Computed values

r2SCAN meta-GGA gives monoclinic RuZrHfSi2 (C2/m, No. 12) a density of 8.499 g/cm³, a mean distance to the nearest neighbour of 2.521 Å, a lattice constant a of 9.984 Å, a lattice constant b of 3.996 Å, a lattice constant c of 9.484 Å and a β of the conventional cell of 118.1 °.

optB88-vdW gives Cd incorporated on the Ga sublattice in rhombohedral GaCu3Sc2 (R-3m, No. 166) (1/4 substitution) a density of states within about 0.4 eV of the Fermi level of 0.894 states/eV per atom.

PET-MAD-S 1.6 (machine-learned potential) gives a neutral Se-on-S antisite (site 1 of 2) in monoclinic AuSc4SeS2 (P2/m, No. 10) (32-atom supercell, elemental reference states) a formation energy of 0.68 eV.

r2SCAN meta-GGA predicts that tetragonal Zn3CdTe4 (P-4m2, No. 115) has a lattice constant a of 4.390 Å and a lattice constant c of 12.52 Å.

r2SCAN meta-GGA gives a neutral Mg-on-La antisite in Mg6LaCu2 (P4/mmm) (72-atom cell) a mean outward shift of the defect site's first shell of neighbours of -0.033 Å and a largest shift of a host atom of 0.058 Å.

HSE06 hybrid DFT predicts that cubic PuO2 (Fm-3m, No. 225) (remark: doubtful: the cells may be in different spin or electronic states, so their differences needn't come from the stated change) has a density of states within about 0.4 eV of the Fermi level of 0.596 states/eV per atom.

HISS predicts that monoclinic PtS2Cl2 (C2/m, No. 12) (remark: doubtful) has a hole mass (harmonic mean over directions) of 0.453 m_e.

PET-OMat-S (machine-learned potential) predicts that orthorhombic RhAg2Ir4 (Cmcm, No. 63) has a bulk modulus of 202 GPa.

WC predicts that the (010) surface of Ba3Cu2O5 (Immm) (6.1 Å film) has an electron affinity of 2.66 eV.

MS-B86bl predicts that Ir5Cu2 (Immm) (remark: doubtful: it includes the strain energy of another functional's geometry) has a formation energy of 0.11 eV/atom.

HSE06 hybrid DFT predicts that Y3Cu (P4/mmm) (remark: doubtful: it includes the strain energy of another functional's geometry) has a formation energy of -0.08 eV/atom.

HSE06 hybrid DFT gives the (010) surface of Mn2HfWO8 (Cmmm) (10.5 Å film) (remark: not the ground state) a net magnetic moment of 0.67 μB/atom.

DFT-LDA predicts that Co incorporated on the Ni sublattice in tetragonal NiPdMg2 (P4/mmm, No. 123) (25% Co doping) has a density of states within about 0.4 eV of the Fermi level of 0.441 states/eV per atom, a net spin moment of the cell of 0.000 μB and a largest spin moment on one atom of 0.000 μB.

r2SCAN+rVV10 gives Mn on a lattice site in trigonal Se (P3121, No. 152) (5.56% Mn doping) a net spin moment of the cell of 3.004 μB and a largest spin moment on one atom of 3.608 μB.

SevenNet-l3i5 (machine-learned potential) predicts that rhombohedral WO3 (R-3c, No. 167) has a volume of 14.3 Å³/atom. Measurements on WO3 (P21/c) find a volume of 13.22 Å³/atom (diffraction).

r2SCAN meta-GGA predicts that a neutral C vacancy (site 1 of 2) in HfTi7C2N2 (Pmm2) (36-atom cell) has a density of states within about 0.4 eV of the Fermi level of 0.581 states/eV per atom.